First-principles data

α-As2Te3 by r2SCAN+rVV10 → compression modulus 26 GPa [measured: bulk modulus 24 GPa (powder, high-pressure X-ray diffraction)]
Hg2Cd3SeS4 (space group I-4m2) by r²SCAN → compression modulus 58 GPa
kyanite (Al2SiO5) (space group P-1) by r²SCAN → compression modulus 192 GPa [measured: bulk modulus 191.3 GPa (kyanite, 298 K)]
Ba3Ir2O7 (space group I4/mmm) by r²SCAN → compression modulus 140 GPa
ZrTi5N6 (space group C2/m) by r²SCAN → compression modulus 284 GPa
Ni3Ir8 (space group C2/m) by r²SCAN → compression modulus 325 GPa
AsSe2 (space group C2) by r2SCAN+rVV10 → compression modulus 19 GPa
Bi2Fe2Al2O9 (space group Pbam) by r2SCAN+U → compression modulus 108 GPa